Simulation summary

## bismuth silicide (BiSi$_{3}$) (Im$\bar{3}$m), biaxially strained by +2% in the (001) plane
r²SCAN results
electronic density of states near the Fermi level (within about 0.2 eV): 0.536 states/eV per atom
elastic strain energy: 9.793 meV per atom
mean in-plane stress (negative in compression): 3.664 GPa

## gold aluminum telluride (AuAlTe$_{2}$) (P$\bar{3}$m1)
LDA (VWN) results
electronic density of states near the Fermi level (within about 0.2 eV): 0.375 states/eV per atom
Fermi velocity averaged over the Fermi surface: 6.432 10⁵ m/s

## cubic BaO$_{3}$Zr (Pm$\bar{3}$m)
r²SCAN results
heat of formation: -3.65 eV per atom
lab value: formation enthalpy = -1780 kJ/mol (298 K, Barin's thermochemical tables)

## bcc Co
WC results
magnetization M: 1.72 μB per atom
lab value: saturation moment per atom = 1.41 μB (bcc)

## strontium aluminum hafnium oxide (SrAl$_{2}$HfO$_{6}$) (R32)
GGA-PBEsol results
remark: doubtful
hole effective mass (harmonic mean over directions): 1.028 m_e

## PtNi2GeSi2 (Pmm2), at 16 GPa
GGA-PBEsol results
cell parameter a: 3.110 Å
unit-cell edge length b: 3.223 Å
lattice parameter c: 14.32 Å
ρ: 10.21 g/cm^3
average nearest-neighbor distance: 2.283 Å
shortest Si–X distance (X in the first shell): 2.211 Å

## indium aluminum gallium oxide (In$_{2}$AlGaO$_{6}$) (R3), biaxially strained by -2% in the (0001) plane
PBE+D3 results
remark: doubtful
hole effective mass (harmonic mean over directions): 1.492 m_e

## lead mercury selenide (PbHgSe$_{2}$) (P$\bar{6}$m2)
LDA results
electronic density of states near the Fermi level (within about 0.2 eV): 0.142 states/eV per atom